* Ga₃Al₂P₄Sb (space group No. 160): r²SCAN (remark: without LO-TO splitting) top optical phonon 449 cm⁻¹
* ScIn₂Te₂S₂ (space group No. 8): PET-OMAD-S (machine-learned potential) (remark: without LO-TO splitting) top optical phonon 272 cm⁻¹
* In₇P₄As₃ (space group No. 160): PBEsol (remark: without LO-TO splitting) top optical phonon 320 cm⁻¹
* HgZnSe₂ (space group No. 8), at p = 4 GPa: Stillinger-Weber (force field) (remark: without LO-TO splitting) top optical phonon 338 cm⁻¹
* VTi2SiC4 (space group P3m1), -1% uniaxial strain along [11-20]: PBEsol (remark: without LO-TO splitting) top optical phonon 779 cm⁻¹
* GeBi₂Te₄ (space group No. 166): rVV10 (remark: without LO-TO splitting) top optical phonon 139 cm⁻¹ [measured: highest zone-centre phonon 159.8 cm⁻¹ (single crystal, 4 K, Raman scattering)]
* PbSnAs₂ (space group No. 122), at the lattice parameters of CdSnAs₂: PBEsol (remark: without LO-TO splitting) top optical phonon 251 cm⁻¹
* SnGe₈Pb₃ (space group No. 25): r²SCAN (remark: without LO-TO splitting) top optical phonon 254 cm⁻¹
* Hf₂S₂SeTe (space group No. 156): r2SCAN+D3(BJ) (remark: without LO-TO splitting) top optical phonon 313 cm⁻¹
* Al6NP5 (space group Pmm2): GFN1-xTB (tight binding) (remark: without LO-TO splitting) top optical phonon 464 cm⁻¹
* Fr₂RhF₅ (space group No. 123), (001) in-plane biaxial strain of -3%: r²SCAN (remark: without LO-TO splitting) top optical phonon 516 cm⁻¹
* Ba₂RuAlO₆ (space group No. 225): PBEsol (remark: not the ground state; doubtful: the differences between the cells may be largely numerical noise or rounding; without LO-TO splitting) top optical phonon 722 cm⁻¹